{"formula": "wurtzite HgSe", "sg": "P63mc", "xc": "r2SCAN+rVV10", "cell volume per atom [Å^3/atom]": 29, "expt.": "HgSe (F-43m): volume = 28.07 Å³/atom (diffraction)"}